DFT results

formula; symmetry; system; theory; remark; result; lab value
Co1 Fe6 Ni1 Pt2; P4mm; (110) surface, slab thickness = 3.8 Å; DFT (r2SCAN); -; work function 4.80 eV; -
TaRh3; P63/mmc; (0001) surface, 4.4 Å film; hybrid DFT (HSE06); -; computed energy band gap 0.00 eV; -
Au1 Fe1 Pd2; P4/mmm; (110) surface, slab thickness = 5.9 Å; hybrid DFT (HSE06); doubtful: the run may have ended in a false, metastable or unconverged electronic or spin state; highest spin moment of any atom 3.571 Bohr magnetons; -
TiS2; I41/amd; P substituting for S, 1 in 32; DFT (r2SCAN); -; ΔE_sub 2.40 eV; -
BaAg2VS4; I222; -; DFT-PBEsol; -; average volume per atom 22.4 Å³/atom; -
Co2 Fe1 Si1; Fm-3m; -; DFT-PBEsol; -; "average DOS within approximately ±0.4 eV of the Fermi level 1.107 states/eV per atom; degree of spin polarisation around EF -66.33 %; highest spin moment of any atom 2.691 Bohr magnetons"; ordered moment = 2.6 μB (L2_1 full Heusler, for Fe, 300 K, XMCD at L2)
cubic V4GaS8; -; -; DFT-PBEsol; -; computed energy band gap 0.00 eV; band gap = 0.26 eV (cubic lacunar spinel, single crystal, 300 K, infrared reflectivity)
Co3CuAl2; P4mm; -; MS0; -; "average DOS within approximately ±0.4 eV of the Fermi level 0.624 states/eV per atom; degree of spin polarisation around EF -37.32 %; highest spin moment of any atom 1.482 Bohr magnetons"; -
Pt1 Rh2; I4/mmm; (100) surface, slab thickness = 8.1 Å; WC; -; average DOS within approximately ±0.2 eV of the Fermi level 1.860 states/eV per atom; -
La2Fe2P2N; C2/m; -; AM05; -; average DOS within approximately ±0.2 eV of the Fermi level 0.746 states/eV per atom; -
Al3 Ga2 Zn3; R-3m; -; BEEF-vdW; -; "average DOS within approximately ±0.4 eV of the Fermi level 0.341 states/eV per atom; C12 42.68 GPa"; -
Ga2 N3 Ti5; R-3m; -; LAK; doubtful: it includes the strain energy of another functional's geometry; E_form -1.33 eV/atom; -
Y4CBi2; Fmmm; -; DFT (r2SCAN); -; average volume per atom 26.7 Å³/atom; -
Ag1 Cu1 Sc2 Sr2 Te6; Amm2; -; SCAN+rVV10; doubtful: it includes the strain energy of another functional's geometry; E_form -1.23 eV/atom; -
copper germanate (CuGeO3); C2/m; 2D slab, layer number N = 1; r2SCAN+D3(BJ); not the ground state; E_form -1.29 eV/atom; -
Ca2Mg3Y; P4/mmm; (110) surface, 8.1 Å film; DFT (r2SCAN); -; work function 3.30 eV; -
Al1 Cu2 Sc1; Fm-3m; -; hybrid DFT (HSE06); doubtful: it includes the strain energy of another functional's geometry; E_form -0.44 eV/atom; -
FeAuSb4; P2/m; (110) surface, 6.3 Å film; DFT (r2SCAN); -; work function 4.47 eV; -
Ni1 O6 Sr1 Te1; P312; neutral missing O atom, 27-site supercell; PBEsol+SOC; -; "total spin magnetic moment of the cell 1.997 Bohr magnetons; highest spin moment of any atom 0.711 Bohr magnetons; maximum absolute local orbital moment 0.069 Bohr magnetons"; -
C2 F1 K1 O6 Pb2; P6_3/mmc; 2D slab, 2-layer-thick film; HSE06+D3; -; me* 1.00 m_0; -
ordered Cu2HgSn0.5Ge0.5S4; Amm2; -; PBEsol+D3(BJ); doubtful: it includes the strain energy of another functional's geometry; ΔH_mix relative to Cu2HgSnS4 (I-42m) and Cu2HgGeS4 (I-42m) 3.819 meV per atom; -
half-Heusler ErPtSb; -; -; PBEsol+U; -; average volume per atom 22.8 Å³/atom; -
Au1 Co4 Cu3 Ni2 Pt6; P1; -; DFT-PBEsol; -; E_form -0.03 eV/atom; -
Ni1 Pd5; R32; -; DFT (r2SCAN); -; "lattice constant a 4.696 Å; length of lattice vector c 13.63 Å; D_calc 11.31 g/cm³; mean nearest-neighbour distance 2.707 Å; smallest interatomic separation 2.703 Å"; -
ordered Mg0.5Cd0.25Zn0.25O; I-42m; -; DFT-PBEsol; -; softest optical mode frequency at q = 0 (negative if unstable) 123.9 cm-1; -
C1 Cr2 Hf4 N5; P-3m1; neutral interstitial C, 48-site supercell, all Δμ = 0 relative to the elemental phases; optB86b-vdW; doubtful: it includes the strain energy of another functional's geometry; ΔEf 2.89 eV; -
Cd1 Zr1; P4/nmm; (110) surface, slab thickness = 4.3 Å; v2-sregTM; -; work function 3.79 eV; -
Pd3 Rh1 Zr8; P4/mmm; -; DFT (r2SCAN); -; average DOS within approximately ±0.4 eV of the Fermi level 0.712 states/eV per atom; -
TiRuSi; Pnma; (100) surface, 12.1 Å film; HISS; doubtful: it includes the strain energy of another functional's geometry; surface energy σ 3.29 J/m²; -
C8 Si7 Ti1; Cm; N-on-C substitution (site 6 of 8), on 1 of 16 sublattice sites; hybrid DFT (HSE06); -; "computed widest band gap in the vicinity of the Fermi level 2.079 eV; computed highest occupied to lowest unoccupied eigenvalue gap 0.145 eV; total spin magnetic moment of the cell 0.998 Bohr magnetons; highest spin moment of any atom 0.384 Bohr magnetons"; -
CoNi3Al2; P4mm; Ga substituting for Al (next to 4 Co and 4 Ni), 1 in 8; DFT (LDA); -; "average DOS within approximately ±0.4 eV of the Fermi level 1.183 states/eV per atom; highest spin moment of any atom 0.000 Bohr magnetons"; -
La1 S6 Y3; P2_1/m; (010) surface, slab thickness = 7.9 Å; SG4; -; CBM depth below vacuum 3.48 eV; -